Calculated properties

| crystal | space group | system | measured | method | calculated bandgap energy [eV] |
|---|---|---|---|---|---|
| rhombohedral RuSc₂LaO₆ | R3 | +6.75% shear strain between [0001] and [1-100] | - | r²SCAN | 0.56 |
| cubic CeB₆ | Pm-3m | +1% uniaxial strain along [111] | - | LDA | 0.00 |
| orthorhombic Al₂Ti | Cmmm | -2.4% uniaxial strain along [100] | - | PBE | 0.00 |
| cubic ordered Mg₀.₇₅Zn₀.₂₅O | Pm-3m | +3.6% shear strain between [001] and [110] | - | PBE+D3(BJ) | 2.33 |
| monoclinic ordered SnS₁.₅Se₀.₅ | Cm | -1.5% biaxial strain in the (100) plane | - | HSE06@PBE | 1.62 |
| hexagonal WS₂ | P6₃/mmc | +4.5% shear strain between [11-20] and [0001] | WS2 (layered van der Waals crystal, P63/mmc): band gap 1.4 eV (300 K, ionic liquid-gated ambipolar transistor transfer curves) | PBE+D3(BJ) | 0.89 |
| HfTiO4 | Pc | +3.6% uniaxial strain along [010], other dimensions held | HfTiO4 (orthorhombic, Pbcn): optical gap 3.42 eV (film, annealed, indirect allowed transition, XPS Hf:Ti 0.38:0.62, optical absorption) | GLLB-SC | 4.87 |
| monoclinic AlZnEuP₂ | P2₁/m | - | - | PBEsol | 0.00 |
| monoclinic ZnHg₄CdS₆ | Cm | - | - | rVV10 | 0.00 |
| orthorhombic AlB₃N₄ | Pmm2 | - | - | GW (G0W0 from PBE) | 4.14 |
| orthorhombic CdZnSb₂O₇ | Imma | - | - | r²SCAN | 1.53 |
| trigonal GeIn₃SbSe₇ | P3m1 | - | - | PBE0 | 1.16 |